[PBEsol+U] trigonal sodium fluorotitanate (Na2TiF6) in No. 162: volume = 13 Å³/atom; vs observed: Na2TiF6 (P-3m1): volume 13.93 Å³/atom (diffraction)
[DFT-HSE06] monoclinic SnGe2Si3N8 in No. 9: energy of mixing from Ge3Si3N8 and Sn3Si3N8 in the Cc structure = 2.944 meV/atom
[SevenNet-l3i5 (machine-learned potential)] orthorhombic iron(II) selenate (FeSeO4) in No. 31, (1 0 0) surface, 11.9 Å slab (remark: not the ground state): surface energy = 0.3 J/m2
[DFT-HSE06] In4P3As in Pmm2, neutral In vacancy (next to 4 P), 32-atom cell (remark: doubtful: the moment doesn't fit the electron count, so bands are partly filled on this k-mesh): calculated widest gap near the Fermi level = 0.278 eV, calculated gap between filled and empty levels = 0.000 eV, net spin moment of the cell = 1.5 μB, largest spin moment on one atom = 0.317 μB